{"formula": "InBiTa₂O₈", "sg": "I4̄", "xc": "GAM", "volume per atom [A^3/atom]": 13.2}
{"formula": "ZnSe", "sg": "Fm-3m", "case": "at 2 GPa", "experiment": "ZnSe (F-43m) at ambient pressure: volume = 22.76 Å³/atom (diffraction)", "xc": "rSCAN", "volume per atom [A^3/atom]": 18.3}
{"formula": "C₄H₂₄F₁₂N₁₂Zr₂", "sg": "P1̄", "xc": "r²SCAN", "remark": "doubtful: the cell may not be fully relaxed", "volume per atom [A^3/atom]": 10.4}
{"formula": "In₄NP₂As", "sg": "P4̄m2", "case": "Pmm2 chemical order, 57% hetero-pairs", "xc": "GGA-PBEsol", "volume per atom [A^3/atom]": 23.1}
{"formula": "MnFeIr2Co2In2", "sg": "I222", "xc": "GGA-PBEsol", "volume per atom [A^3/atom]": 14.1}
{"formula": "Ga₅Al₃Te₃Se₅", "sg": "P3m1", "xc": "rev-vdW-DF2", "volume per atom [A^3/atom]": 27.2}
{"formula": "Na2Hg2CaBi2", "sg": "R-3m", "xc": "HISS", "volume per atom [A^3/atom]": 30.3}
{"formula": "LaHgSbS", "sg": "R-3m", "case": "-2.4% biaxial strain in the (0001) plane", "xc": "r²SCAN", "volume per atom [A^3/atom]": 28.3}
{"formula": "Nb₂Ir₂GaBi", "sg": "I4̄2d", "xc": "HSE12s", "volume per atom [A^3/atom]": 19.2}
{"formula": "Pb2TeS", "sg": "P4/mmm", "xc": "optB88-vdW", "volume per atom [A^3/atom]": 31.4}
{"formula": "Ba3W2N6", "sg": "I4/mmm", "xc": "GGA-PBEsol", "volume per atom [A^3/atom]": 16.3}
{"formula": "Pb₄Sn₄Se₂Te₃S₃", "sg": "Pm", "xc": "PET-OMAD-S (machine-learned potential)", "volume per atom [A^3/atom]": 29.1}
{"formula": "Cd₃MnTe₄", "sg": "R3m", "case": "AFM stacking of FM (101̄0) layers", "xc": "GGA-PBEsol", "volume per atom [A^3/atom]": 33.0}
{"formula": "RuRh2In3", "sg": "I4/mmm", "case": "+1.5% biaxial strain in the (001) plane", "xc": "r²SCAN", "volume per atom [A^3/atom]": 16.7}
{"formula": "RbNa₅As₂", "sg": "Immm", "case": "ε_biax = +0.5% in the (010) plane", "xc": "r²SCAN", "volume per atom [A^3/atom]": 32.1}
{"formula": "SrMgZnF6", "sg": "P312", "case": "-0.5% biaxial strain in the (0001) plane", "xc": "r²SCAN", "volume per atom [A^3/atom]": 13.8}
{"formula": "Ge2Sb2Se5", "sg": "Cm", "case": "+1.5% uniaxial strain along [100]", "xc": "SOGGA", "volume per atom [A^3/atom]": 24.8}
{"formula": "KNbS2", "sg": "P-6m2", "experiment": "KNbS2 (P63/mmc): volume = 19.65 Å³/atom (diffraction)", "xc": "r2SCANh+SOC", "volume per atom [A^3/atom]": 20.0}
{"formula": "Ag₃TlGa₂Se₆", "sg": "C2/m", "xc": "PET-OMAD-S (machine-learned potential)", "volume per atom [A^3/atom]": 20.7}
{"formula": "Sn4GeSi3", "sg": "P3m1", "case": "at 2 GPa", "xc": "r²SCAN", "volume per atom [A^3/atom]": 26.5}
{"formula": "CsNa₂Bi", "sg": "R3m", "xc": "GGA-PBEsol", "volume per atom [A^3/atom]": 43.6}
{"formula": "TaTiSi₄", "sg": "P2/c", "case": "ε_biax = +0.75% in the (100) plane", "xc": "GGA-PBEsol", "volume per atom [A^3/atom]": 14.2}
{"formula": "HfMnAg", "sg": "I4mm", "xc": "GGA-PBEsol", "volume per atom [A^3/atom]": 16.7}
{"formula": "Mn₆AlGe", "sg": "P6̄m2", "xc": "r²SCAN", "remark": "not the ground state", "volume per atom [A^3/atom]": 14.1}
{"formula": "TaAg₅", "sg": "P6̄2m", "xc": "EAM (force field)", "volume per atom [A^3/atom]": 17.4}
{"formula": "In₄P₂BiSb", "sg": "Pmm2", "case": "-0.5% [100] uniaxial strain", "xc": "GGA-PBEsol", "volume per atom [A^3/atom]": 30.2}
{"formula": "NaNCO", "sg": "Cmcm", "xc": "rVV10", "volume per atom [A^3/atom]": 14.1}
{"formula": "HfZr₃S₆Se₂", "sg": "R3̄m", "xc": "WC", "volume per atom [A^3/atom]": 23.2}
{"formula": "Sb₄Te₃", "sg": "R3̄m", "case": "+1.2% [0001] uniaxial strain", "experiment": "unstrained Sb4Te3 (R-3m): volume = 31.50 Å³/atom (293 K, diffraction)", "xc": "rev-vdW-DF2", "volume per atom [A^3/atom]": 32.4}
{"formula": "SrIr₂O₆", "sg": "P3̄1m", "case": "+1.5% [0001] uniaxial strain", "xc": "r²SCAN", "volume per atom [A^3/atom]": 14.2}
{"formula": "LaCoSi₂", "sg": "Cmcm", "xc": "SevenNet-l3i5 (machine-learned potential)", "volume per atom [A^3/atom]": 17.9}
{"formula": "Sr2Pt4Si3", "sg": "I-4m2", "case": "-3% biaxial strain in the (100) plane", "xc": "GGA-PBEsol", "volume per atom [A^3/atom]": 18.6}